Computed values

Compound, Symmetry, Case, Functional, Calculated Eg^dir [eV], experiment
wurtzite zinc sulphide, P6_3mc, -, PW91, 2.043, "band gap = 3.91 eV (2H, 2 K, gap at Gamma)"
rhombohedral ordered Ge0.2Si0.8C, R3m, -, LAK, 4.285, -
Mg5Se2Te3, R3m, -, DFT (r2SCAN), 2.421, -
monoclinic CdSnGe2O7, C2, -, HSE06@PBE, 3.842, -
orthorhombic STO (SrTiO3), Amm2, constrained to the BaTiO3 lattice, hybrid DFT (HSE06), 4.710, unstrained SrTiO3 (cubic perovskite): smallest direct gap = 3.75 eV (Γ-Γ)
Ruddlesden–Popper Li2SrNb2O7, I4/mmm, -, BLYP, 1.925, -
ZrSiO4, P21, on the lattice of GeSiO4, HSEsol, 6.656, -
rhombohedral aluminium fluoride, -, -, HSE06@PBE, 10.28, band gap = 11.0 eV (approximate value)
HfZr3O8, I-42m, +1.6% biaxial strain in the (110) plane, DFT (PBE), 4.252, -
monoclinic ordered Rb0.5Li0.5F, C2/c, +2.4% strain applied along the [100] axis, DFT (r2SCAN), 7.274, -
6H-silicon carbide, P6_3mc, "+2.4% biaxial strain in (11-20), no Poisson relaxation", PBE0@PBE, 4.707, "unstrained SiC (cubic, F-43m): smallest direct gap = 6.0 eV (300 K)"
B1 strontium telluride, -, -, GW (G0W0@PBE), 3.718, smallest direct gap = 3.6 eV (optical spectroscopy)